First-principles data

Calculations on B20 NiSi in P2₁3, No. 198 with DFT (PBE) yield a heat of formation of -0.4 eV atom⁻¹. In experiments on NiSi (Pnma), the formation enthalpy is -86.3 kJ/mol.
Calculations on a neutral H vacancy (site 2 of 2) in H₆KLaZn in P3m1, No. 156 (54 atoms per supercell) with DFT (PBEsol) yield an average outward movement of the atoms coordinating the defect site of 0.072 Å and a maximum change in position of a host atom of 0.087 Å.
With DFT (PBE), we obtain for a neutral Sn vacancy in rutile O₂Sn (O-rich chemical potentials, 24 atoms per supercell, biaxial ε_∥ = +3% in (001)) an E_form of 6.7 eV.
With DFT (PBEsol), we obtain for N₂OSiTi in Cc, No. 9 an isotropic shear modulus μ (Hill approximation) of 44.30 GPa, a Hill-averaged Young's modulus of 116.9 GPa, a ν_VRH of 0.319, a polycrystalline longitudinal elastic wave velocity v_l of 7.681 km/s and a shear sound speed (polycrystalline) of 3.960 km/s.
With WC, we obtain for a B-for-Se substitution (3-fold site) in InMo₆Se₈ Chevrel phase (1 out of 16) (remark: doubtful: it includes the strain energy of another functional's geometry) an energy of substitution of 2.9 eV.
With DFT (PBE), we obtain for a (010) thin film of NiZr (with a thickness of about 10 Å) a lattice constant a of 3.298 Å, a unit-cell edge length b of 4.075 Å, an avg. NN distance r_NN of 2.639 Å and a thickness excluding van der Waals radii of 7.619 Å.
Calculations on Janus PtSSe in P3m1 with optB88-vdW (remark: doubtful: it relaxed to a cell whose proportions differ from the given one's by over 8%) yield a V/N of 20 Å3/atom.
Calculations on an isolated sheet of BiSb₃SeTe₅ in Cm, No. 8 (thickness 1 layer) with r2SCAN+rVV10 yield an electron affinity χ of 4.2 eV.
Calculations on SrCo2P2 in I4/mmm with PET-OMat-S (machine-learned potential) yield a V/N of 17 Å3/atom. Experimentally, it has a volume of 16.71 Å³/atom (diffraction).
With DFT (PBE), we obtain for zinc-blende GeSi(110) surface in F4̄3m, No. 216 (H-capped slab of thickness 7.9 Å) an electron affinity χ of 3.3 eV.
Calculations on Ge₂Pt(010) surface in Pnnm, No. 58 (film 15.5 angstroms in thickness) with PET-OMAD-S (machine-learned potential) yield a surface energy of 1.2 J/m^2.
With rSCAN, we obtain for Ge₂SiSn in R3m, No. 160 a density of states within about 0.4 eV of the Fermi energy of 0.043 states/eV per atom.
With PBE+D3(BJ), we obtain for NaSbSeTe(112̄0) surface in R3m, No. 160 (film 10.6 angstroms in thickness) an electron affinity χ of 3.8 eV.
Calculations on the (11-20) surface of InGaAsSb in R3m (8.8 Å film) with DFT (PBE) yield a surface energy of 0.4 J/m^2.
With DFT (PBEsol), we obtain for Ge₄TiV in F222, No. 22 (remark: doubtful: it includes the strain energy of another functional's geometry) a heat of formation of -0.4 eV atom⁻¹.
Calculations on an isolated sheet of Cu₂S₄W in P4̄2m, No. 111 (number of layers: 3) with r2SCAN+D3(BJ) yield a cleaving energy of 0.3 J/m^2.
Calculations on CdHgZn2S4 in Pm with DFT-LDA yield a heat of formation of -0.7 eV atom⁻¹.
With DFT (PBE), we obtain for Sc substituting for Ta (site 2 of 2) in TiTa3C4 in Pmmm (1 in 12) a lattice constant a of 3.148 Å, a unit-cell edge length b of 4.447 Å, a lattice constant c of 6.293 Å, a mean dopant–neighbour distance over the 6 closest atoms of 2.264 Å and a relative variation of the volume per atom of 0.379 %.
With DFT (PBEsol), we obtain for AlHg₂Pd in Pm, No. 6 a V/N of 19 Å3/atom.
Calculations on a S-for-Se substitution (next to 3 Pt) in PdPtSe₂Te₂ in P3m1, No. 156 (dopant: S, 12.5%) with DFT (PBE) yield a density of states within about 0.4 eV of the Fermi energy of 0.377 states/eV per atom.
Calculations on body-centered cubic Nb(110) surface (film 13.9 angstroms in thickness) with DFT (PBE) yield a work function φ of 4.1 eV. In the lab, it shows a work function of 4.63 eV ((110) face).
With r2SCAN meta-GGA, we obtain for the (110) surface of Ti4AgCu in P4/mmm (4.1 Å film) a density of states within about 0.2 eV of the Fermi energy of 1.562 states/eV per atom.
Calculations on fcc Ni(110) surface (film 18.4 angstroms in thickness) with DFT (PBEsol) yield an avg. NN distance r_NN of 2.413 Å, an extent of the slab's atomic coordinates along the surface normal of 16.95 Å and a separation of the closest pair of atoms of 2.359 Å.
Calculations on an isolated sheet of HfS₈Zr₃ in P3̄m1, No. 164 (thickness 1 layer) with HSE06@PBE yield an electron affinity χ of 4.9 eV.
Calculations on a Nb-for-Ta substitution in Au₃S₂TaTe₂ in Cmm2, No. 35 (ε_biaxial = -0.8%, strain plane (010) in the ordered-cell basis, doping level 1/4) with PBE0 yield a calculated largest spacing between adjacent energy levels near the Fermi level of 2.419 eV and a calculated electronic gap between occupied and empty levels of 2.419 eV.
With DFT (PBE), we obtain for neutral Al on the As site in AlAsIn₂P₂ in P3m1, No. 156 (24-site supercell, all Δμ = 0 relative to the elemental phases) (remark: doubtful) an E_form of 1.8 eV.
With PET-OMat-S (machine-learned potential), we obtain for Fe2P-type Pt2Ge in P-62m a V/N of 16 Å3/atom.
Calculations on a neutral Sc vacancy (site 2 of 2) in N₅Sc₄Y in C2/m, No. 12 (30-site supercell, all Δμ = 0 relative to the elemental phases) with PET-OMat-S+D3(BJ) (machine-learned potential) yield an E_form of 9.5 eV.
With LDA (VWN), we obtain for an isolated sheet of 3R-NbS₂ in R3m, No. 160 (number of layers: 4) a density of states within about 0.2 eV of the Fermi energy of 0.929 states/eV per atom.
Calculations on an isolated sheet of MoTe₄W in Cm, No. 8 (thickness 1 layer) with BLYP yield a valence band maximum below the vacuum level of 4.5 eV.
With r2SCAN meta-GGA, we obtain for an isolated sheet of S₈SnTi₂Zr in P2, No. 3 (number of layers: 2) (remark: doubtful: the cells may differ in a second way, such as a distortion that only some of them made, so their differences needn't come from the stated change) an electron affinity χ of 6.0 eV.
With HSEsol, we obtain for In₃Ru(001) surface in P4₂/mnm, No. 136 (film 10.8 angstroms in thickness) a work function φ of 4.4 eV.